Simulation summary

MnRh2Al3 (P4/mmm, #123), +0.75% (001) biaxial strain by PBEsol → lowest zone-center optical phonon frequency (negative if imaginary) 122.2 1/cm
1T-VSe2 (P-3m1), -0.8% biaxial strain in the (0001) plane by rVV10 (remark: without LO-TO splitting) → highest-frequency Γ mode without LO–TO splitting 316 1/cm
ZrIr2Cu (P4/mmm, #123) by r2SCAN+rVV10 → N(E) within ~0.2 eV of E_F 0.776 states/eV per atom, ⟨v_F⟩ 3.333 10⁵ m/s
WSeTe (Pm, #6) by rVV10 (remark: without LO-TO splitting) → highest-frequency Γ mode without LO–TO splitting 264 1/cm
YNi2P2 (P-3m1, #164) by SCAN+rVV10 → mean atomic volume 15.4 A^3/atom
TaCr2Mn (F-43m, #216) by PBEsol (remark: without LO-TO splitting) → highest-frequency Γ mode without LO–TO splitting 282 1/cm
Sr2AuSb (P4/mmm, #123) by PET-OMat-S (machine-learned potential) → lowest zone-center optical phonon frequency (negative if imaginary) 12.59 1/cm
CrNi5 (P4/mmm) by r2SCAN (remark: without LO-TO splitting) → highest-frequency Γ mode without LO–TO splitting 296 1/cm
Ir2SbAsSe2 (P21), -2.25% uniaxial strain along [001] by PBEsol → mean atomic volume 18.4 A^3/atom
MgYAu2Zn2 (P-3m1, #164) by r2SCAN → lowest zone-center optical phonon frequency (negative if imaginary) 63.15 1/cm
TiN (Cmcm, #63), with the lattice vectors of MoN by r2SCAN → room-temperature resistivity 32.1 μΩ cm; vs experiment: unstrained TiN (rock-salt, Fm-3m): resistivity 25 μΩ cm
Pd3Au (I4/mmm, #139), -0.75% (100) biaxial strain by EAM (force field) (remark: without LO-TO splitting) → highest-frequency Γ mode without LO–TO splitting 193 1/cm
Au2Sb (Fm-3m, #225) by HSE06 → N(E) within ~0.2 eV of E_F 0.307 states/eV per atom, ⟨v_F⟩ 10.76 10⁵ m/s
Pb4Cd2Se3STe2 (Cm) by PBEsol → Hill shear modulus 21.44 GPa, Hill-averaged Young's modulus 57.00 GPa, largest normal-mode wavenumber at the simulation cell's Brillouin-zone center 179.6 1/cm, alloy formation enthalpy from the P3m1 parent compounds Pb2CdSe2Te and Pb2CdS2Te 3.913 meV per atom, Poisson's ratio ν_H in the Hill approximation 0.330, longitudinal wave velocity of the polycrystalline aggregate 3.251 km s⁻¹
Rb2NaLiBr4 (P4mm, #99) by r2SCAN → mean atomic volume 33.8 A^3/atom
RbAgInF6 (C2, #5) by PET-MAD-S 1.6 (machine-learned potential) → Hill shear modulus 7.87 GPa, Hill-averaged Young's modulus 21.47 GPa, Poisson's ratio ν_H in the Hill approximation 0.363, longitudinal wave velocity of the polycrystalline aggregate 3.024 km s⁻¹, transverse wave speed c_T in a polycrystalline solid 1.402 km s⁻¹, elastic Debye temperature θ_D 174.8 K
La2Zr2O5Te2 (I4/mmm, #139), P = 6 GPa by PBEsol → theoretical band gap 0.45 eV
CaRhGa3 (I4mm, #107) by r2SCAN → ρ 6.141 g cm⁻³, average nearest-neighbor distance ⟨d_NN⟩ 2.589 angstrom, a-axis length 4.227 angstrom, cell parameter along the c axis 10.66 angstrom, average distance from the Ga site to the atoms in its nearest-neighbour shell 2.553 angstrom
ScPdNi4 (F-43m), +3% uniaxial strain along [110] by PBEsol → N(E) within ~0.2 eV of E_F 1.167 states/eV per atom, strain energy 7.604 meV per atom, longitudinal stress in uniaxial tension (+) or compression (−) 6.320 GPa
Zr2VIn3 (R-3m) by r2SCAN → N(E) within ~0.2 eV of E_F 0.546 states/eV per atom, spin polarisation of the electronic states near the Fermi level 17.94 %, largest single-site spin moment (m_max) 2.129 μ_B
CsNS3 (R3m) by PET-MAD-S 1.6 (machine-learned potential) → lowest zone-center optical phonon frequency (negative if imaginary) 58.41 1/cm
CaSn2 (P21/m, #11) by HSE06 → N(E) within ~0.4 eV of E_F 0.453 states/eV per atom
Na2Pd3O4 (Immm, #71), +2% strain along [001], no Poisson relaxation by HSE06 (remark: without LO-TO splitting) → highest-frequency Γ mode without LO–TO splitting 610 1/cm
SrMgYWO6 (Cm, #8), with the lattice vectors of CaMgYWO6 by r2SCAN → lowest zone-center optical phonon frequency (negative if imaginary) 114.6 1/cm
TeO2 (Fdd2, #43), +1% (001) biaxial strain by PET-MAD-S 1.6 (machine-learned potential) → mean atomic volume 16.1 A^3/atom; vs experiment: unstrained TeO2 (P41212): volume 14.70 Å³/atom (diffraction)
SrSnV2O8 (P-3m1, #164) by PBEsol (remark: without LO-TO splitting) → highest-frequency Γ mode without LO–TO splitting 970 1/cm
alpha-Bi2O3, +1.6% (001) biaxial strain, out-of-plane dimension fixed by PBEsol → static k value 34.9; vs experiment: unstrained Bi2O3 (P21/c): static permittivity 18.2 (298 K, at 2 MHz)
Mg2Zn3SSe4 (R3m, #160) by PBEsol → formation energy per atom -0.91 eV per atom
TiNiCuAl (F-43m), +0.5% biaxial strain in the (001) plane by optB86b-vdW → N(E) within ~0.2 eV of E_F 0.521 states/eV per atom, ⟨v_F⟩ 3.108 10⁵ m/s, strain energy 0.297 meV per atom, ⟨σ_∥⟩ (tension positive) 0.762 GPa
Ga3AsSb2 (P3m1, #156), P = 8 GPa by PBEsol → mean atomic volume 23.8 A^3/atom
MgZn2WO6 (R3, #146) by M06-SX → theoretical minimum direct band gap 5.070 eV
TlNbO4 (P2/c) by HSE12s+SOC → theoretical band gap 3.95 eV